First-principles data

r2SCAN predicts that pyrochlore Cd$_2$O$_7$Os$_2$ has a calculated minimum vertical gap between the valence and conduction bands of 0.49 eV and a bandgap calculated with spin–orbit coupling (SOC) of 0.24 eV. Experimentally, it has a smallest direct gap of 0.16 eV (pyrochlore, 0 K, optical conductivity) and a band gap of 0.08 eV (pyrochlore, resistivity).
r2SCAN gives orthorhombic O$_3$SrTc a calculated minimum vertical gap between the valence and conduction bands of 1.44 eV.
r2SCAN gives monoclinic Na$_5$O$_6$Pu (space group C2/m) a calculated minimum vertical gap between the valence and conduction bands of 2.29 eV and a bandgap calculated with spin–orbit coupling (SOC) of 1.76 eV.
r2SCAN predicts that monoclinic AgB$_3$BaS$_6$ (space group Cc) has a calculated minimum vertical gap between the valence and conduction bands of 2.70 eV.
r2SCAN+rVV10 gives tetragonal IOPr (space group P4/nmm) (remark: 4f levels left out) a calculated minimum vertical gap between the valence and conduction bands of 4.13 eV, a bandgap calculated with spin–orbit coupling (SOC) of 3.67 eV and a calculated minimum vertical band gap in the presence of SOC of 3.81 eV.
r2SCAN gives cubic F$_{10}$RbY$_3$ (space group Fm$\bar{3}$m) a calculated minimum vertical gap between the valence and conduction bands of 7.77 eV.
r2SCAN gives orthorhombic Hf$_2$N$_4$SrZn (space group Cmcm) a calculated minimum vertical gap between the valence and conduction bands of 1.18 eV and a bandgap calculated with spin–orbit coupling (SOC) of 0.99 eV.
r2SCAN+rVV10 gives orthorhombic H$_4$LiN$_2$Rb (space group Pnma) a calculated minimum vertical gap between the valence and conduction bands of 3.17 eV.
r2SCAN+U predicts that monoclinic CaGaMnO$_5$Sr (space group C2) has a calculated minimum vertical gap between the valence and conduction bands of 1.55 eV.
r2SCAN+U predicts that orthorhombic BaFe$_2$O$_5$Y (space group Pmma) has a calculated minimum vertical gap between the valence and conduction bands of 1.42 eV.
r2SCAN gives cubic GeLiPtSc (space group F$\bar{4}$3m) a calculated minimum vertical gap between the valence and conduction bands of 1.35 eV and a bandgap calculated with spin–orbit coupling (SOC) of 1.14 eV.
r2SCAN gives CaBe2P2 (space group P-3m1) a calculated minimum vertical gap between the valence and conduction bands of 1.74 eV.
r2SCAN+rVV10 gives monoclinic Bi$_2$CaO$_4$ (space group C2/m) a calculated minimum vertical gap between the valence and conduction bands of 2.43 eV and a bandgap calculated with spin–orbit coupling (SOC) of 2.08 eV.
r2SCAN predicts that Na5AuP2 (space group P63/mmc) has a calculated minimum vertical gap between the valence and conduction bands of 0.90 eV and a bandgap calculated with spin–orbit coupling (SOC) of 0.63 eV.
r2SCAN gives orthorhombic Ca$_3$N$_4$W (space group Pmn2$_1$) a calculated minimum vertical gap between the valence and conduction bands of 3.14 eV and a bandgap calculated with spin–orbit coupling (SOC) of 3.13 eV.
r2SCAN predicts that monoclinic AgO$_3$Te (space group P2$_1$/m) has a calculated minimum vertical gap between the valence and conduction bands of 1.81 eV and a bandgap calculated with spin–orbit coupling (SOC) of 1.70 eV.